Crystal & Symmetry & Case & Functional & Volume [Å³ per atom] & measured \\
\hline
AsGaIn4Sb4 & No. 160 & under 6 GPa pressure & HSE06 & 29.4 & - \\
I6LaRbTl2 & No. 146 & - & MS1 & 52.3 & - \\
beta-tungsten monoboride & - & uniaxial strain ε = +1.2% along [010] & PET-OMat-S (machine-learned potential) & 10.5 & unstrained WB (I41/amd): volume = 10.27 Å³/atom (diffraction) \\
BaMgSr4 & No. 123 & - & r²SCAN & 51.8 & - \\
ferrous sulfide (FeS) & No. 129 & uniaxial strain ε = +2% along [100] & r2SCAN+D3(BJ) & 15.8 & unstrained FeS (P4/nmm): volume = 17.03 Å³/atom (298 K, diffraction) \\
As3SbSn2Zn2 & No. 5 & (001) plane strained biaxially by -1.6% & HSE06 & 26.4 & - \\
InRu3Ti4 & No. 123 & - & PET-OMat-S (machine-learned potential) & 15.7 & - \\
tellurium (Te) & No. 148 & under 1.5 GPa pressure & PET-OMAD-S (machine-learned potential) & 31.0 & Te (P3121) at ambient pressure: volume = 34.00 Å³/atom (diffraction) \\
Pb4Cd2Se3Te3 & Cm & - & SevenNet-l3i5 (machine-learned potential) & 30.4 & - \\
AlGa4N5 & No. 160 & - & r2SCAN+D3(BJ) & 11.1 & - \\
CNbSe2Ta & No. 12 & - & r2SCAN+D3(BJ) & 17.3 & - \\
C16 Al2Cu & - & - & optB86b-vdW & 14.7 & volume = 14.96 Å³/atom (diffraction) \\
NiSn & P63/mmc & - & SG4 & 16.7 & volume = 18.18 Å³/atom (diffraction) \\
GaH5Rb2 & No. 107 & - & GGA-PBEsol & 17.4 & - \\
AuCu4Hf & No. 216 & (001) plane strained biaxially by +2% & PET-OMat-S (machine-learned potential) & 14.2 & - \\
HfLiNO & No. 59 & - & r²SCAN & 10.6 & - \\